Simulation summary

zirconium disulfide in P4<sub>2</sub>/nmc by HSE06@PBE → computed VBM–CBM gap 1.88 eV; vs expt.: ZrS2 (1T, P-3m1): band gap = 1.68 eV
F<sub>12</sub>MnPd<sub>3</sub>Rb<sub>4</sub> in Cmmm by PBE+U → a-axis lattice constant 8.689 Å, b-axis lattice constant 17.31 Å, unit cell dimension c 4.332 Å
Al<sub>10</sub>NbW in P312 by MACE-MPA-0 (machine-learned potential) → modulus of rigidity (Hill average) 79.33 GPa, Young's modulus (Voigt–Reuss–Hill average) 200.8 GPa, elastic constant C<sub>11</sub> 237.8 GPa, elastic constant C<sub>12</sub> 92.26 GPa, elastic constant C<sub>13</sub> 85.57 GPa, elastic constant C<sub>33</sub> 286.5 GPa
ordered Ga<sub>2</sub>Sb<sub>0.5</sub>P<sub>1.5</sub>As in Cm by GFN1-xTB (tight binding) (remark: without LO-TO splitting) → highest Γ-point phonon frequency 341 cm⁻¹
PbS<sub>2</sub>Zn in P-6m2 by rev-vdW-DF2 → a-axis lattice constant 3.886 Å, unit cell dimension c 17.33 Å, ρ 4.935 g/cc, mean nearest-neighbour distance 2.466 Å
MgPt in R-3m by GGA-PBEsol → E<sub>f</sub> -0.53 eV/atom; vs expt.: MgPt (P213): formation enthalpy = -157 kJ/mol (give or take 0.022, at 298 K, by solution calorimetry)
CdPbSe<sub>2</sub> in P3m1 by GGA-PBEsol → a-axis lattice constant 4.327 Å, unit cell dimension c 8.086 Å, ρ 6.049 g/cc, mean nearest-neighbour distance 2.705 Å
Al<sub>3</sub>As<sub>2</sub>In<sub>3</sub>P<sub>4</sub> in Cm, +1.6% biaxial strain in the (010) plane, other dimensions held by GGA-PBEsol → m<sub>e</sub>* 0.10 m_e
ordered Cd<sub>0.2</sub>Hg<sub>0.8</sub>S<sub>0.2</sub>Te<sub>0.8</sub> in Imm2 by GGA-PBE → cell volume per atom 34.3 Å3/atom
GaN<sub>3</sub>ScY in P3m1, on the lattice of YScAlN3 by GGA-PBE → computed VBM–CBM gap 0.78 eV
ordered Mg<sub>0.75</sub>Zn<sub>0.25</sub>O in R-3m by GGA-PBEsol → total energy with respect to the Cmmm structure 2.73 meV atom⁻¹
Si<sub>4</sub>Ti<sub>2</sub>VZr in Pmmm by PET-OMat-S (machine-learned potential) → cell volume per atom 15.1 Å3/atom
yttrium orthoaluminate in R-3c, +1.5% biaxial strain in the (0001) plane by r²SCAN (remark: without LO-TO splitting) → highest Γ-point phonon frequency 754 cm⁻¹
Fe4Co5Pt in Cmmm, -0.5% uniaxial strain along [001] by GGA-PBEsol → cell volume per atom 11.5 Å3/atom
hexagonal zinc selenide by PBE0@PBE → computed direct gap E<sub>g</sub>,dir 2.928 eV; vs expt.: band gap = 2.8 eV (wurtzite, 0 K, direct)
CaCu<sub>2</sub>O<sub>2</sub> in I4<sub>1</sub>/amd by MACE-MPA-0 (machine-learned potential) → E<sub>f</sub> -1.51 eV/atom
tantalum carbide in P-6m2, on the lattice of TaN by GGA-PBEsol → near-Fermi-level density of states (DOS, window half-width ≈ 0.2 eV) 0.716 states/eV per atom, mean Fermi velocity ⟨v<sub>F</sub>⟩ 4.185 10⁵ m/s
AlVO3 in R3c by DFT-LDA (remark: doubtful) → maximum local spin moment 1.462 Bohr magnetons
CaKNbO<sub>6</sub>W in F-43m by r²SCAN → cell volume per atom 12.5 Å3/atom
ordered Ba<sub>0.5</sub>Sr<sub>0.5</sub>O in R-3m by GGA-PBE → cell volume per atom 19.8 Å3/atom
caesium oxide in R-3m, -1% biaxial strain in the (0001) plane by HSE06@PBE → computed VBM–CBM gap 1.85 eV; vs expt.: unstrained Cs2O (R-3m): band gap = 2.0 eV
ordered Zr<sub>0.5</sub>Ti<sub>0.5</sub>H in Pmmm by PET-OMAD-S (machine-learned potential) → softest optical mode frequency at q = 0 (negative if unstable) 162.0 cm⁻¹
wurtzite GaP in P63mc by AM05 → m<sub>e</sub>* 0.18 m_e; vs expt.: GaP (zincblende, F-43m): electron mass = 0.35 m_e (X minimum)
3C-silicon carbide in F-43m, +0.5% biaxial strain in the (001) plane by GW (G0W0 from PBE) → computed direct gap E<sub>g</sub>,dir 5.567 eV; vs expt.: unstrained SiC (cubic, F-43m): smallest direct gap = 6.0 eV (300 K)
Ga<sub>5</sub>N<sub>6</sub>Y in Cm by PET-OMat-S (machine-learned potential) → modulus of rigidity (Hill average) 70.57 GPa, Young's modulus (Voigt–Reuss–Hill average) 182.5 GPa, ν (Hill average) 0.293, polycrystalline P-wave velocity 6.538 km/s, polycrystalline transverse sound velocity 3.536 km/s, elastic Debye temperature θ<sub>D</sub> 502.4 K
MoReS<sub>4</sub> in P-3m1, at 4 GPa by PBE+D3(BJ) → a-axis lattice constant 3.100 Å, unit cell dimension c 23.10 Å, ρ 7.090 g/cc, mean nearest-neighbour distance 2.384 Å, shortest Mo–neighbor distance in the first coordination shell 2.384 Å, longest Mo bond length in the first coordination shell 2.385 Å
M-type lutetium tantalate by SCAN → computed VBM–CBM gap 4.50 eV
BiS<sub>2</sub>Se<sub>2</sub>V in P3m1 by DFT-LDA → computed VBM–CBM gap 0.00 eV
ordered Ba<sub>0.5</sub>Sr<sub>0.5</sub>HfO<sub>3</sub> in P4/mmm, +2% uniaxial strain along [110], other dimensions held by GGA-PBEsol → m<sub>e</sub>* 0.46 m_e
ordered Ge<sub>0.125</sub>Si<sub>0.875</sub>C in P3m1 by GGA-PBE → m<sub>e</sub>* 0.34 m_e
Hg<sub>2</sub>S<sub>3</sub>Sn in P-3m1 by GGA-PBEsol → bulk modulus B<sub>0</sub> 75 GPa
Pt<sub>3</sub>S<sub>2</sub>Se<sub>8</sub>Sn<sub>2</sub> in P-3m1 by PBE+D3(BJ) → ρ 7.819 g/cc, mean nearest-neighbour distance 2.574 Å, a-axis lattice constant 3.771 Å, unit cell dimension c 26.19 Å, average Sn-site bond length (6 nearest neighbors) 2.666 Å